TmAgGe (P-62m): theory against experiment

### Lattice constant c
| source | value | notes |
|---|---|---|
| LDA | 4.184 Å | calculated |
| experiment | 4.145 Å | powder X-ray diffraction at room temperature |
| experiment | 4.14 Å | hexagonal AlNiZr-type (ordered Fe2P), 300 K, powder X-ray diffraction |

### Lattice constant a
| source | value | notes |
|---|---|---|
| LDA | 6.904 Å | calculated |
| experiment | 7.056 Å | powder X-ray diffraction at room temperature |
| experiment | 7.05 Å | hexagonal AlNiZr-type (ordered Fe2P), 300 K, powder X-ray diffraction |